Task: estimate the r2SCAN result for In4PO4I in C2/m (on the lattice of Bi4PO4I).
Answer: mean distance to the nearest neighbour 2.329 Å and mean distance from the In site to its first shell of neighbours 2.173 Å

Task: estimate the r2SCAN result for WSSe in R3m.
Answer: calculated band gap 1.0 eV
In the lab, WSSe (R3m) shows an optical gap of 1.84 eV (film, 1 layer, photoluminescence band centre).

Task: estimate the PBE result for NbTaN2 in C2/m, no. 12.
Answer: volume 11 Å³ per atom

Q: What does PBE give for SnTi2Ba3O9 in Cm, no. 8 (constrained to the Pb3Ti2SnO9 lattice)?
A: The mean distance to the nearest neighbour is 2.068 Å and the mean distance from the Ba site to its 8 nearest neighbours is 2.771 Å.

Q: What does PBEsol give for AuZr2 in I4/mmm, no. 139?
A: The volume is 20 Å³ per atom.
When AuZr2 (I4/mmm) is measured, the volume is 20.52 Å³/atom (diffraction).

Q: What does rev-vdW-DF2 give for Pb2Sn2SSe3 in Pm, no. 6 (external pressure of 2 GPa)?
A: The hole mass (harmonic mean over directions) is 0.200 m_e.

Task: estimate the GFN1-xTB (tight binding) result for AlIn4P5 in R3m, no. 160 (remark: without LO-TO splitting).
Answer: highest zone-center phonon frequency 373 cm⁻¹

Q: What does PBE give for TiSiC2 in P3m1, no. 156?
A: The formation energy is -0.1 eV per atom.

Task: estimate the GFN1-xTB (tight binding) result for a sheet of ReMo2WS8.
Answer: density of states within about 0.2 eV of the Fermi level 0.303 states/eV per atom

Task: estimate the LDA result for Al2Mn3La3C2 in P-4m2, no. 115 (external pressure of 8 GPa).
Answer: density of states within about 0.2 eV of the Fermi level 0.851 states/eV per atom, spin polarisation near the Fermi level -6.66 % and largest spin moment on one atom 2.708 μB

Task: estimate the revPBE+D3 result for HgCd4Mg3Se8 in Pm, no. 6 (biaxial ε_∥ = -1%, (010) plane).
Answer: volume 27 Å³ per atom

Task: estimate the LAK result for a sheet of NaBiCl4 (+4% biaxial strain in its plane).
Answer: electron affinity 4.6 eV

Task: estimate the r2SCAN result for Ti4CN3 in Cmmm, no. 65 (biaxial ε_∥ = -1%, (001) plane).
Answer: volume 10 Å³ per atom

Task: estimate the PBE result for Si5C2Ge3 in I-4m2, no. 119.
Answer: density of states within about 0.2 eV of the Fermi level 0.073 states/eV per atom

Q: What does PET-OMat-S (machine-learned potential) give for NaKCl2 in P-3m1, no. 164 (biaxial ε_∥ = +0.75%, (0001) plane)?
A: The energy relative to the unstrained cell is 0.392 meV/atom and the mean in-plane stress, positive in tension is 0.298 GPa.

Q: What does rSCAN give for NbWCo6 in P-6m2?
A: The density of states within about 0.2 eV of the Fermi level is 0.887 states/eV per atom.

Task: estimate the GW (G0W0 from PBEsol) result for SnLi2N2 in P-3m1, no. 164 (+1.12% shear deformation between [0001] and [1-100]).
Answer: calculated band gap 3.0 eV

Q: What does PBEsol+D3(BJ) give for InGaAs2 in Cm (Cm order with 39% unlike pairs) (remark: doubtful: it includes the strain energy of another functional's geometry)?
A: The formation energy is -0.2 eV per atom.

Q: What does MS2 give for RbSn2N3O12 in R-3?
A: The hole mass (harmonic mean over directions) is 2.793 m_e.

Q: What does r2SCAN give for cubic perovskite MoBaO3 (+3% (110) biaxial strain, out-of-plane dimension fixed)?
A: The density of states within about 0.2 eV of the Fermi level is 0.421 states/eV per atom, the energy relative to the unstrained cell is 29.03 meV/atom and the mean in-plane stress, positive in tension is 11.38 GPa.

Task: estimate the PET-OMat-S (machine-learned potential) result for In3GaSb2Bi2 in Cm, no. 8.
Answer: bulk modulus 33 GPa

Q: What does PBEsol give for ZnMgO2 in Cm, no. 8?
A: The calculated band gap is 1.7 eV.
In the lab, ZnMgO2 (alloy, P63mc) shows a band gap of 4.5 eV (film).

Q: What does PET-OMat-S+D3(BJ) (machine-learned potential) give for In3AlPSb3 in R3m, no. 160?
A: The formation energy is -0.1 eV per atom.

Q: What does r2SCAN+rVV10 give for Zn2SO4 in P2/c, no. 13 (biaxial ε_∥ = +1.5%, (001) plane)?
A: The calculated smallest direct gap is 3.463 eV.